Simulation summary

At the PET-MAD-S 1.6 (machine-learned potential) level, MgAg2GeTe4 [I-4] (-2.4% biaxial strain in the (001) plane) shows a strain energy of 4.482 meV per atom and a mean in-plane normal stress in the tension-positive convention of -0.952 GPa. According to PBE+D3(BJ), monoclinic Ge₂CO₆ [#5] (ε_biax = -0.8% in the (001) plane) has a calculated minimum direct energy gap of 3.920 eV. According to GGA-PBEsol, triclinic GeSnSi₄N₈ [#1] (+2.4% uniaxial deformation along [100]) has a strain energy of 6.960 meV per atom and a σ (uniaxial, tension positive) of 8.703 GPa. At the SevenNet-0+D3(BJ) (machine-learned potential) level, Ta2SbVO10 [Pm] shows a V/N of 12.1 Å^3/atom. According to GGA-PBE, Heusler LuCu₂In [#225] (pressurized to 10 GPa) has a V/N of 16.2 Å^3/atom. Experimentally, LuCu2In (Fm-3m) at ambient pressure has a volume of 17.24 Å³/atom (diffraction). At the rev-vdW-DF2 level, trigonal CdSiAsCl [#156] shows a V/N of 25.7 Å^3/atom. According to PET-OMat-S (machine-learned potential), CdS [P63/mmc] (+2% biaxial strain in the (11-20) plane) has a strain energy of 5.051 meV per atom and a mean in-plane normal stress in the tension-positive convention of 1.915 GPa. According to GGA-PBE, Ga4PAs3 [Amm2] (+3.6% uniaxial strain along [100]) (remark: doubtful: the gap is so narrow that the bands may be inverted) has a hole eff. mass (directional harmonic avg.) of 0.158 m_0.